{"formula": "elemental rhodium", "sg": "#225", "case": "at 9 GPa", "xc": "PBEsol", "volume [Å3/atom]": 13.2, "measured": "Rh (Fm-3m) at ambient pressure: volume 13.75 Å³/atom (diffraction)"}
{"formula": "InCuO (indium copper oxide)", "sg": "#67", "xc": "LDA", "volume [Å3/atom]": 16.1}
{"formula": "intermetallic AuIn2Sn2", "sg": "#41", "xc": "MACE-MPA-0 (machine-learned potential)", "volume [Å3/atom]": 25.8}
{"formula": "intermetallic Cu4Ag2GaSn", "sg": "#38", "case": "+2% biaxial strain in the (010) plane", "xc": "MACE-MPA-0 (machine-learned potential)", "volume [Å3/atom]": 15.3}
{"formula": "β-pyrochlore CsOs2O6", "case": "at 6 GPa", "xc": "r2SCAN+D3(BJ)+SOC", "volume [Å3/atom]": 13.9}
{"formula": "sodium bismuth tetrafluoride", "sg": "#166", "xc": "r2SCAN", "volume [Å3/atom]": 14.8}
{"formula": "Ca6CAs2Te", "sg": "#123", "xc": "PBEsol", "volume [Å3/atom]": 30.7}
{"formula": "NaCuSe", "sg": "P4/nmm", "case": "-1% uniaxial strain along [110]", "xc": "LDA", "volume [Å3/atom]": 17.7, "measured": "unstrained NaCuSe (P4/nmm): volume 19.11 Å³/atom (diffraction)"}
{"formula": "KTaS3 (potassium tantalum sulfide)", "sg": "#160", "case": "at 2 GPa", "xc": "PET-OMAD-S (machine-learned potential)", "remark": "doubtful", "volume [Å3/atom]": 21.7}
{"formula": "Zn3InGaO6 (zinc indium gallium oxide)", "sg": "#160", "case": "at 3 GPa", "xc": "PBEsol", "volume [Å3/atom]": 11.6}
{"formula": "WTi3O8", "sg": "P2/m", "xc": "PBEsol", "volume [Å3/atom]": 10.6}
{"formula": "Cs2PbMgBr6 (cesium lead magnesium bromide)", "sg": "#25", "xc": "SevenNet-l3i5 (machine-learned potential)", "volume [Å3/atom]": 38.9}
{"formula": "HfZrO4", "sg": "Pc", "case": "-1.6% biaxial strain in the (001) plane", "xc": "PBEsol", "volume [Å3/atom]": 10.8}
{"formula": "NbReS2Se2", "sg": "#156", "xc": "r2SCAN+rVV10", "volume [Å3/atom]": 20.0}
{"formula": "Sr2ZrTiO6 (strontium zirconium titanium oxide)", "sg": "#87", "case": "+3% biaxial strain in the (110) plane", "xc": "PBE", "volume [Å3/atom]": 13.7}
{"formula": "CsBa2PI2", "sg": "#187", "xc": "r2SCAN", "volume [Å3/atom]": 44.5}